DFT results

## L21 AlTaCo2
r2SCAN+rVV10 results
total magnetic moment per atom: 0.50 μB per atom
experiment: saturation moment per atom = 0.375 μB

## CuIn3Si2 (P-3m1)
r2SCAN results
total magnetic moment per atom: 0.00 μB per atom

## orthorhombic NiSiO4 (Cmcm)
r2SCAN+U results
total magnetic moment per atom: 0.21 μB per atom

## Cr4S5 (Cmc21)
r2SCAN results
total magnetic moment per atom: 1.56 μB per atom